We ran LDA on Sn4S3Se5 in Cm and found that its energy of formation is -0.38 eV/atom.

When YSc2InN4 in P4mm (-2.25% biaxial strain in the (001) plane) is calculated with PBEsol, the lattice constant a is 3.191 Å, the lattice constant c is 9.507 Å, the density is 5.997 g/cm³, the mean distance to the nearest neighbour is 2.204 Å, the shortest distance from Y to its first shell of neighbours is 2.272 Å and the longest distance from Y to its first shell of neighbours is 2.510 Å.

When Ta3NbC2 in Pm, No. 6 is calculated with PBEsol, the volume is 13.7 Å³/atom.

When HfNbTi2O8 in Cmm2, No. 35 (sheared by +3% between the [100] and [001] axes) is calculated with WC, the largest spin moment on one atom is 0.210 μB.

We ran GFN1-xTB (tight binding) on SnSi5C6 in C2, No. 5 (at p = 5 GPa) (remark: doubtful) and found that its mean electron mass is 0.43 m_e.

When PrNi2Sb2 in I4/mmm, No. 139 is calculated with PBEsol (remark: not the ground state), the density of states within about 0.2 eV of the Fermi level is 3.191 states/eV per atom, the spin polarisation near the Fermi level is 85.49 % and the largest spin moment on one atom is 2.158 μB.

We ran SevenNet-0 (machine-learned potential) on LiAlPb2O6 in P4/mmm, No. 123 and found that its volume is 14.3 Å³/atom.

We ran HSE06@PBE on CaCH2O3Cl in C2/m and found that its calculated band gap is 5.20 eV.

We ran PBEsol on HfSnO4 in R-3m (at 15 GPa) and found that its lattice constant a is 3.460 Å, its lattice constant c is 17.69 Å, its density is 9.806 g/cm³, its mean distance to the nearest neighbour is 2.135 Å, its shortest distance from Sn to its first shell of neighbours is 2.138 Å and its longest distance from Sn to its first shell of neighbours is 2.203 Å.

When Hf3Zr3Ti2O16 in C2, No. 5 (+1% equibiaxial strain in (010), other strain components zero) is calculated with SevenNet-l3i5 (machine-learned potential), the energy relative to the unstrained cell is 2.700 meV/atom and the mean in-plane stress, positive in tension is 3.657 GPa.

We ran PBE on In2GaAl2P5 in Cm (-3% biaxial strain in the (001) plane) and found that its volume is 22.1 Å³/atom.

Experimentally, AlSb (F-43m) has a formation enthalpy of -50.4 kJ/mol (zincblende, 298.15 K). When zinc-blende AlSb is calculated with r2SCAN, the energy of formation is -0.26 eV/atom.

We ran r2SCAN on PtNi3Ge4 in Pm, No. 6 (biaxial ε∥ = +4.5%, (001) plane) and found that its density of states at the Fermi level is 0.285 states/eV per atom.

We ran revPBE on BaPS3 in P21/c, No. 14 and found that its mean electron mass is 1.23 m_e.

We ran EAM (force field) on Fe7Pd in Cmmm (+1% uniaxial strain along [100]) and found that its volume is 12.1 Å³/atom.

When Co4GeSi3 in R3 is calculated with GFN1-xTB (tight binding) (remark: without LO-TO splitting), the top optical phonon is 411 cm-1.

When a 2D form of WSSe is calculated with PBEsol+SOC (remark: doubtful), the ionization energy is 4.89 eV.

We ran r2SCAN on Hg4SSe3 in P3m1 (-1.2% biaxial strain in the (0001) plane) and found that its energy relative to the unstrained cell is 2.176 meV/atom and its mean in-plane stress, positive in tension is -0.985 GPa.

When Mg2CdIn2SiO8 in Cm, No. 8 (biaxial ε∥ = +1.6%, (001) plane) is calculated with PBE (remark: doubtful), the hole mass (harmonic mean over directions) is 2.494 m_e.

In the lab, GeO2 (amorphous, vitreous) shows a density of 3.637 g/cm³ (298 K). We ran PBEsol on GeO2 in I41/amd, No. 141 and found that its density is 5.504 g/cm³, its mean distance to the nearest neighbour is 1.876 Å, its lattice constant a is 3.727 Å, its lattice constant c is 9.091 Å and its mean distance from the Ge site to its 6 nearest neighbours is 1.895 Å.

When Co3Mn in Pm-3m, No. 221 (biaxial ε∥ = -0.5%, (001) plane) is calculated with MEAM (force field), the energy relative to the unstrained cell is 0.410 meV/atom and the mean in-plane stress, positive in tension is -1.185 GPa.

Experimentally, unstrained NaBiTi2O6 (alloy, R3c) has a band gap of 3.26 eV (diffuse reflectance). We ran LDA on NaBiTi2O6 in C2/m, No. 12 (biaxial ε∥ = +2%, (100) plane) and found that its calculated smallest direct gap is 2.818 eV.

When PbSiS4 in P-4m2, No. 115 is calculated with r2SCAN+rVV10, the bulk modulus is 32 GPa.

We ran MACE-MPA-0 (machine-learned potential) on Sr2ScTaO6 in Pmm2, No. 25 and found that its lowest optical phonon at the zone centre (negative if imaginary) is -56.15 cm⁻¹.

When SnPbZrRuO6 in Imm2, No. 44 is calculated with PBEsol, the density is 7.738 g/cm³, the mean distance to the nearest neighbour is 2.086 Å, the lattice constant a is 5.714 Å, the lattice constant b is 5.732 Å, the lattice constant c is 8.049 Å and the mean distance from the Ru site to its 5 nearest neighbours is 1.966 Å.

When CdZn3S2Te2 in Cmm2, No. 35 is calculated with Stillinger-Weber (force field), the volume is 25.3 Å³/atom.

Measurements on ScAg2 (I4/mmm) find a melting point of 1450 K (polycrystal, DTA on heating). We ran PBEsol on ScAg2 in I4/mmm and found that its density of states within about 0.2 eV of the Fermi level is 0.394 states/eV per atom, its mean Fermi velocity is 5.190 10⁵ m/s and its melting point is 1476 K.

When BaTeSe in Fmmm, No. 69 (biaxial ε∥ = +1%, (010) plane) is calculated with PET-OMat-S (machine-learned potential), the energy relative to the unstrained cell is 1.703 meV/atom and the mean in-plane stress, positive in tension is 0.741 GPa.

We ran PBEsol on BaAlSiH in P3m1, No. 156 (biaxial ε∥ = +1%, (10-10) plane) (remark: without LO-TO splitting) and found that its top optical phonon is 1227 cm-1.

When SnSiGe2 in R3m, No. 160 (biaxial ε∥ = -1%, (10-10) plane) is calculated with GFN1-xTB (tight binding), the volume is 25.1 Å³/atom.

We ran rigid-ion Morse (force field) on Ca2TiSiO6 in P4/mmm (+1% uniaxial strain along [110], other dimensions held) and found that its energy relative to the unstrained cell is 1.180 meV/atom and its uniaxial stress, positive in tension is 3.548 GPa.

When CaSi2 (P-3m1) is measured, the volume is 22.25 Å³/atom (diffraction). When 3R-CaSi2 in R-3m, No. 166 is calculated with MACE-MPA-0 (machine-learned potential), the volume is 22.0 Å³/atom.